| Formula | Symmetry | Case | Method | Remark | Result | experiment |
|---|---|---|---|---|---|---|
| NbVPd<sub>10</sub> | C2/m, no. 12 | - | PBEsol | - | volume per atom 14.5 Å³/atom | - |
| Föppl-structure dilithium peroxide | - | biaxial ε<sub>∥</sub> = -4.5%, (10-10) plane | PBEsol | - | average electron effective mass 1.00 m_e | - |
| α-diboron trioxide | P3<sub>1</sub>21, no. 152 | relaxed from P3121 | r²SCAN | - | volume per atom 9.1 Å³/atom | volume = 9.05 Å³/atom (diffraction) |
| Fe<sub>5</sub>Pt<sub>3</sub> | C2/m, no. 12 | - | PBEsol+DMFT | - | maximum dynamically screened moment of a d shell in the paramagnetic state 2.399 μB; largest unscreened (instantaneous) d-shell local moment 2.713 μB | - |
| Ag<sub>2</sub>Fe<sub>3</sub>Ge | R-3m, no. 166 | - | WC | not the ground state | total magnetic moment per atom 1.19 μB per atom | - |
| cadmium metasilicate | Pmma, no. 51 | - | r2SCAN+rVV10 | - | formation enthalpy -2.23 eV per atom | CdSiO3 (monoclinic, P21/c): formation enthalpy = -1189 kJ/mol (298 K) |
| MgV<sub>5</sub>O<sub>12</sub> | C2, no. 5 | [100] axis strained uniaxially by -1% | HSE12s | - | total magnetic moment per atom 0.17 μB per atom | - |
| Ti3Pd5 | P4/mmm | -2.4% uniaxial strain along [100] | r²SCAN | - | volume per atom 15.3 Å³/atom | - |